At the LDA level, B1 GaN (+2% uniaxial strain along [001]) shows a cell volume per atom of 9 Å3/atom. Measurements on unstrained GaN (P63mc) find a volume of 11.52 Å³/atom (diffraction).

At the optB88-vdW level, CaAuAs (P-6m2) (+1.5% uniaxial strain along [1-100]) shows a N(E) within ~0.2 eV of EF of 0.276 states/eV per atom, a ⟨vF⟩ of 3.981 10⁵ m/s, an energy difference ΔE with respect to the unstrained lattice of 1.123 meV/atom and an applied uniaxial stress (σ > 0 for tension) of 1.010 GPa.

At the r2SCAN level, Mg2Zn2S3Te (#38) (at 1 GPa) (remark: without LO-TO splitting) shows a highest optical phonon frequency at Γ of 395 1/cm.

At the PBEsol level, BaAg2SiTe4 (#23) shows a G_VRH of 10.18 GPa, a VRH Young's modulus of 27.55 GPa, a VRH Poisson's ratio of 0.353, a longitudinal sound velocity vl (polycrystalline) of 2.720 km/s, a polycrystalline transverse sound velocity of 1.295 km/s and a Debye temperature from elastic constants of 138.8 K.

According to r2SCAN, intermetallic Mg2NiAl3 (#194) has an electron-phonon resistivity at 300 K of 11 μΩ·cm.

At the PBEsol level, L12 TiCo3 (remark: doubtful: the run may have ended in a false, metastable or unconverged electronic or spin state) shows a N(E) within ~0.2 eV of EF of 1.331 states/eV per atom, a spin polarization near EF of -42.51 % and a largest local magnetic moment (spin contribution) of 0.948 μB.

At the HSE06 level, Cs5AgCl4 (I4/mmm) (+1.6% uniaxial strain along [001], other dimensions held) shows a calculated smallest valence-to-conduction band gap at the same k-point of 1.892 eV, an energy difference ΔE with respect to the unstrained lattice of 0.773 meV/atom and an applied uniaxial stress (σ > 0 for tension) of 0.323 GPa.

At the revTPSS level, Sr2AgZn (Fm-3m) shows a cell volume per atom of 29 Å3/atom.

According to r2SCAN, the tantalum molybdenum gallium carbide Ta3MoGa2C2 (#156) has a cell volume per atom of 14 Å3/atom.

At the PBEsol level, intermetallic NbIrCo (#194) (+3.6% uniaxial strain along [11-20]) shows a min. optical phonon freq. at Γ (imag. as negative) of 78.16 1/cm.

At the LDA level, intermetallic Rh2Ru (#71) (remark: doubtful: it includes the strain energy of another functional's geometry) shows an E_form of 0.0 eV atom⁻¹.

At the SCAN+rVV10 level, intermetallic MnPt5 (#65) (+2% biaxial strain in the (010) plane) shows a net magnetization of 0.9 μB/atom.